Calculations on CdAg2SiTe2Se2 (C2) with r2SCAN+rVV10 yield a ΔEf of -0.29 eV atom⁻¹. Calculations on a (100)-oriented surface of GaLa2N3 (C2/c) with r2SCAN meta-GGA yield a surface energy of 1.22 J/m2. In experiments on Ag3AsS3 (R3c), the formation enthalpy is -121.4 kJ/mol (powder, 298 K, EMF with solid electrolyte). Calculations on xanthoconite silver thioarsenite with HSE06 hybrid DFT yield a ΔEf of -0.18 eV atom⁻¹. Calculations on VTi2O4 (Cmmm) with r2SCAN+U yield a maximum local magnetic moment of 1.87 μ_B, a spontaneous magnetization of 0.00 T and a lowest energy among non-FM spin configurations, referenced to FM of -39 meV per magnetic atom. With r2SCAN+rVV10, we obtain for InMg2SbN4 (Pmn21) a magnetic moment per atom of 0.00 μB per atom. With r2SCAN meta-GGA, we obtain for LaTeI (Pmmn) a ΔEf of -1.80 eV atom⁻¹. With HSE06 hybrid DFT, we obtain for Ga4PbO8 (C2/m) a calculated VBM–CBM gap of 3.05 eV. Calculations on GaAgLi2 (F-43m) with r2SCAN meta-GGA yield a ΔEf of -0.29 eV atom⁻¹.